First-principles data

B2 ruthenium monoaluminide (Pm-3m) by DFT (PBEsol) => electronic density of states near the Fermi level (within about 0.2 eV) 0.773 states/eV per atom, Voigt–Reuss–Hill shear modulus 116.5 GPa, Hill Young's modulus EH 297.3 GPa, C11 342.9 GPa, C12 159.9 GPa, C44 137.0 GPa; vs experiment: shear modulus = 106 GPa (polycrystal, experimental column of Table 8), Young's modulus = 267 GPa (B2)
CoNi2Si6 (Immm), -2.4% (001) biaxial strain, out-of-plane dimension fixed by DFT (PBE) => electronic density of states near the Fermi level (within about 0.2 eV) 0.124 states/eV per atom
TaZr (P-3m1) by DFT (PBEsol) => electronic density of states near the Fermi level (within about 0.2 eV) 1.512 states/eV per atom, mean carrier speed at the Fermi energy 2.942 10⁵ m/s
CoPt3Si4 (Pm) by DFT (r2SCAN) => electronic density of states near the Fermi level (within about 0.2 eV) 0.247 states/eV per atom
rock-salt TiC (Fm-3m), +1.5% biaxial strain in the (001) plane, other dimensions held by DFT (PBEsol) => electronic density of states near the Fermi level (within about 0.2 eV) 0.153 states/eV per atom, mean carrier speed at the Fermi energy 5.597 10⁵ m/s, ΔE vs. the undeformed cell 8.703 meV/atom, average in-plane stress (tensile positive) 9.208 GPa
Co4Mn2SbSn (R-3m) by rVV10 (remark: doubtful) => electronic density of states near the Fermi level (within about 0.2 eV) 0.264 states/eV per atom, spin polarization near the Fermi level 96.78 %
Ga4S3Te3 (C2/m) by DFT (LDA) => electronic density of states near the Fermi level (within about 0.2 eV) 0.280 states/eV per atom
Ti3W4 (Fmmm), [001] axis strained uniaxially by -0.8% by DFT (PBEsol) => electronic density of states near the Fermi level (within about 0.2 eV) 1.205 states/eV per atom
SSeTi (P2/m) by DFT (PBE) => electronic density of states near the Fermi level (within about 0.2 eV) 0.244 states/eV per atom
AgCo2Ir (P3m1) by DFT (LDA) => electronic density of states near the Fermi level (within about 0.2 eV) 0.916 states/eV per atom, mean carrier speed at the Fermi energy 3.190 10⁵ m/s, spin polarization near the Fermi level -8.54 %, largest local spin magnetic moment μ_spin 1.702 μ_B
B2 CuSc (Pm-3m) by DFT (PBEsol) => electronic density of states near the Fermi level (within about 0.2 eV) 0.675 states/eV per atom, mean carrier speed at the Fermi energy 4.898 10⁵ m/s, melting point 1397 K; vs experiment: melting point = 1399 K (B2)
AuCd2 (Fm-3m) by DFT (PBEsol) => electronic density of states near the Fermi level (within about 0.2 eV) 0.392 states/eV per atom, mean carrier speed at the Fermi energy 11.29 10⁵ m/s